Calculated properties

Ge₅SiAsP₅, neutral phosphorus vacancy (site 2 of 5) in a sheet, 36-atom cell, μi = μi(pure element)
functional: LDA
remark: doubtful: it includes the strain energy of another functional's geometry
formation energy: 2.58 eV

pseudobrookite magnesium dititanate, (001) facet, film thickness 10.1 Å
functional: GGA-PBE
conduction band minimum below the vacuum level: 3.93 eV

open-framework silicon (Si24), neutral vacancy (site 1 of 3), 60-atom cell, μi = μi(pure element)
functional: r²SCAN
remark: doubtful: it includes the strain energy of another functional's geometry
formation energy: 3.97 eV

titanium monosilicide (TiSi), (100)-oriented film, thickness ≈ 7 Å, Hf substituted for the outermost Ti
functional: GGA-PBEsol
mean nearest-neighbour distance: 2.659 angstrom
thickness excluding van der Waals radii: 5.734 angstrom
substituent–host nearest-neighbor distance in the film: 2.714 angstrom

ordered CdTe₀.₅Se₀.₅ [R3m]
functional: GGA-PBEsol
cell length a: 4.450 angstrom
c-axis length: 21.80 angstrom
calculated density: 5.747 g/cc
mean nearest-neighbour distance: 2.681 angstrom
mean interatomic distance between tellurium and its 4 nearest neighbouring atoms: 2.783 angstrom

sodium yttrium zinc nitride (NaYZnN₂) [I4mm], substitutional gold on the zinc site, substituted fraction x = 1/5
functional: GGA-PBE
cell length a: 3.506 angstrom
c-axis length: 12.61 angstrom
⟨dNN⟩ (dopant site, 2-fold coordination): 2.036 angstrom
relative change in mean atomic volume: 0.110 %

ordered In₀.₄Ga₀.₄Al₀.₂As [R3m], neutral gallium-on-indium antisite (site 1 of 2), 40-atom supercell
functional: PBE0
calculated max. energy gap near EF: 1.532 eV
calculated energy gap between occupied and unoccupied states: 1.532 eV

orthorhombic antimony triselenide, atomically thin sheet, layer number N = 1
functional: PET-OMat-S+D3(BJ) (machine-learned potential)
cleavage energy: 0.53 J/m²

cobalt ferrite (CoFe₂O₄) [Fd-3m]
functional: GGA-PBEsol
remark: doubtful: it includes the strain energy of another functional's geometry
formation energy per atom: -1.10 eV atom⁻¹
experimental value: formation enthalpy -1087.4 kJ/mol (298 K)

ordered W₀.₅Mo₀.₅N [Pmm2], neutral molybdenum vacancy, 32-atom supercell
functional: LDA
N(E) within ~0.4 eV of EF: 0.435 states/eV per atom

SnZnSe2 [R3m], sheet, 3 layers
functional: PBE0@PBE
remark: doubtful
IP: 4.95 eV

Al₄BP₅ [Cm]
functional: SevenNet-0 (machine-learned potential)
cell volume per atom: 18.8 Å^3/atom

tin rhenium tungsten sulfide (Sn₂ReWS₈), atomically thin sheet
functional: GGA-PBEsol
remark: doubtful
mixing enthalpy ΔH_mix with respect to SnReS₄ and SnWS₄ in the same 2D structure: -1.075 meV atom⁻¹

monoclinic sodium hydroxide [P2₁/m], (010) facet, film thickness 5.1 Å
functional: PBE+D3(BJ)
remark: doubtful: it includes the strain energy of another functional's geometry
surface energy γ: 0.66 J/m²

SnHfGeSiO₈ [C2]
functional: LDA
electron effective mass m*: 0.72 m_e

InI₃O₉ [P6₃]
functional: GGA-PBE
cell volume per atom: 17.2 Å^3/atom
experimental value: volume 15.97 Å³/atom (293 K, diffraction)

ordered GeTe₀.₇₅S₀.₂₅, atomically thin sheet
functional: GGA-PBEsol
remark: doubtful: it includes the strain energy of another functional's geometry
mixing enthalpy ΔH_mix with respect to GeS and GeTe in the same 2D structure: 17.34 meV atom⁻¹

Tl3AlGa2Se5Te [Cm]
functional: r²SCAN+D4
formation energy per atom: -0.48 eV atom⁻¹

ordered GeS₀.₂₅Se₀.₇₅, neutral germanium vacancy (next to 2 S and 3 Se) in a sheet, 32-atom cell, μi = μi(pure element)
functional: LDA
remark: doubtful
formation energy: 1.09 eV

niobium tungsten oxide (NbWO₄) [Cmmm], (100) facet, film thickness 14.1 Å
functional: GGA-PBE
surface energy γ: 1.24 J/m²

Bi4Te3S3, sheet
functional: PET-MAD-S 1.6+D3(BJ) (machine-learned potential)
mixing enthalpy ΔH_mix with respect to Bi₂Te₃ and Bi₂S₃ in the same 2D structure: 37.41 meV atom⁻¹

ordered TiPtSi₀.₅Ge₀.₅ [P-4m2], substitutional copper on the platinum site, substituted fraction x = 1/8
functional: r²SCAN+rVV10
remark: doubtful: it includes the strain energy of another functional's geometry
substitution energy E_sub: 2.79 eV

ordered SnS₁.₅Se₀.₅ [C2/m]
functional: r²SCAN+D3(BJ)
formation energy per atom: -0.55 eV atom⁻¹

titanium iridium silicide (TiIrSi₂) [P2₁/m], (010) facet, film thickness 6.0 Å
functional: GGA-PBEsol
WF: 4.71 eV